Simulation summary

HISS predicts that InGa2B2As5 in Cm has a calculated widest gap near the Fermi level of 0.401 eV and a calculated gap between filled and empty levels of 0.401 eV. HSE06 gives a (110)-oriented surface of CoNiCu in P4mm (3.5-Å-thick slab) (remark: doubtful) a work function of 4.36 eV. OFR2 predicts that a substitutional Sc impurity at the Zr site in ZrSi2 in Cmcm (dopant: Sc, 25%) (remark: doubtful: the average over energy may be far from the value at the Fermi level itself, and can even change the other way) has a density of states within about 0.4 eV of the Fermi level of 0.202 states/eV per atom. PBEsol predicts that a film with its surfaces parallel to the (110) planes of VRu (approx. thickness 13 Å, Co instead of the outermost Ru) has a density of states within about 0.2 eV of the Fermi level of 1.437 states/eV per atom, a spin polarisation near the Fermi level of 28.74 % and a largest spin moment on one atom of 0.987 μB. r2SCAN predicts that NbWCo4 in P-3m1 has a lattice constant a of 4.670 Å and a lattice constant c of 7.659 Å. r2SCAN predicts that a neutral Ga vacancy (6-fold site) in In3Ga3S8 in Imm2 (28-atom cell) has a mean outward shift of the defect site's first shell of neighbours of 0.067 Å and a largest shift of a host atom of 0.227 Å. r2SCAN predicts that a neutral Sb-on-Cu antisite in Cs5CuSb2 in R-3m (32-atom cell, from the pure elements) has a formation energy of -0.38 eV. HSE12 gives the (001) surface of MgZnSi2O6 in C2/c (9.9 Å film) (remark: doubtful: it includes the strain energy of another functional's geometry) a surface energy of 1.29 J/m². LDA predicts that neutral Ti on the Ge site in TiGeO4 in Cmmm (cell size N_atoms = 24) has a calculated widest gap near the Fermi level of 1.236 eV and a calculated gap between filled and empty levels of 1.236 eV. HSE06 gives N substituting for O (site 1 of 4) in BaCaSn2O6 in Pmn21 (1 in 24) (remark: doubtful: it includes the strain energy of another functional's geometry) a substitution energy of 5.16 eV. HISS+SOC predicts that neutral vanadium on the Nb site in NbVGe2Sb2 in P4mm (cell size N_atoms = 24) has a density of states within about 0.4 eV of the Fermi level of 0.165 states/eV per atom. r2SCAN predicts that Ti2Al in P6_3/mmc has a formation energy of -0.35 eV per atom. SevenNet-0 (machine-learned potential) gives a (100)-oriented surface of TaCo3 in I4/mmm (5.4-Å-thick slab) a surface energy of 2.41 J/m². PBEsol gives a (101)-oriented surface of ScV4Ru5 in P4/mmm (11.8-Å-thick slab) a work function of 4.10 eV. PET-OMat-S (machine-learned potential) gives Ta substituting for Pt (site 2 of 2) in VPt3Te8 in P-3m1 (1 in 9) (remark: doubtful: it includes the strain energy of another functional's geometry) a substitution energy of 1.40 eV. PBEsol gives FeSeO in P2_1/c a calculated smallest direct gap of 0.574 eV. optPBE-vdW gives a film with its surfaces parallel to the (11-20) planes of ordered Hf0.5Ti0.5Ni (thickness ≈ 8 Å, indices referred to the ordered cell) a density of states within about 0.2 eV of the Fermi level of 1.004 states/eV per atom. OFR2 predicts that Hf substituting for Zr (site 3 of 3) in ScZr5Ru4 in P4/mmm (1 in 20) (remark: doubtful: it includes the strain energy of another functional's geometry) has a substitution energy of -0.27 eV. r²SCAN+SOC gives the (110) surface of La5PtZn4 in P4/mmm (10.4 Å film) (remark: doubtful: it includes the strain energy of another functional's geometry) a surface energy of 0.81 J/m². When PdSe2 (puckered pentagonal layered, Pbca) is measured, the band gap is 0.59 eV (few layers, film, 15 layers, 300 K, optical absorption). LDA predicts that a two-dimensional (2D) nanosheet of 1T-PdSe2 (1-layer slab) has a calculated band gap of 0.63 eV. r2SCAN gives Mg4ScSe5 in I4/mmm a lattice constant a of 3.858 Å, a lattice constant c of 27.63 Å, a density of 4.338 g/cm³, a mean distance to the nearest neighbour of 2.728 Å and a shortest distance between two atoms of 2.728 Å. PBEsol gives a neutral Ga vacancy in Mn3Zn2Ga2 in C2/m (28-atom cell, from the pure elements) a formation energy of 2.20 eV. PBEsol gives a substitutional Ni impurity at the Ag site (next to 4 Ag and 8 Au) in Au2Ag3 in I4/mmm (site fraction 1/15) a density of states within about 0.4 eV of the Fermi level of 0.326 states/eV per atom. r2SCAN gives a (001)-oriented surface of MnNiGe in Pnma (14.0-Å-thick slab) a density of states within about 0.2 eV of the Fermi level of 0.566 states/eV per atom, a spin polarisation near the Fermi level of -26.76 % and a largest spin moment on one atom of 4.061 μB. r2SCAN gives IrPdPtAgO6 in R3 an elastic constant C33 of 186.2 GPa, an elastic constant C44 of 31.52 GPa, an energy of mixing from IrPt2AgO6 and IrPd2AgO6 in the R3 structure of 15.11 meV/atom, a Poisson's ratio (Hill average) of 0.422, a longitudinal speed of sound in a polycrystal of 4.724 km/s and a transverse speed of sound in a polycrystal of 1.730 km/s. LDA gives a substitutional P impurity at the Se site (next to 2 Cd and 2 Hg) in Cd2HgSe2Te in Cm (site fraction 1/12) (remark: doubtful: it includes the strain energy of another functional's geometry) a substitution energy of 1.46 eV. r2SCAN gives WPt2 in Immm a density of states within about 0.4 eV of the Fermi level of 0.485 states/eV per atom. r2SCAN predicts that the neutral Sc vacancy (site 3 of 3) in YSc3Cu4 in P4/mmm (cell size N_atoms = 32) has a mean outward shift of the defect site's first shell of neighbours of -0.122 Å and a largest shift of a host atom of 0.505 Å. r²SCAN+SOC gives HfTi4Se8Te2 in P-3m1 a density of states within about 0.4 eV of the Fermi level of 0.377 states/eV per atom. r²SCAN+D3(BJ)-ATM predicts that a neutral O interstitial in CdZnO2 in I-42d (32-atom cell, from the pure elements) has a formation energy of 1.56 eV. HSE06+D3(BJ) gives the neutral Ga vacancy in Ga2Te5 in C2/m (35-atom cell, Te-rich growth conditions) (remark: doubtful: it includes the strain energy of another functional's geometry) a formation energy of 1.99 eV. HSE06 gives the neutral Ge vacancy in Ti6FeGe2 in P-62m (cell size N_atoms = 27) a density of states within about 0.4 eV of the Fermi level of 0.714 states/eV per atom.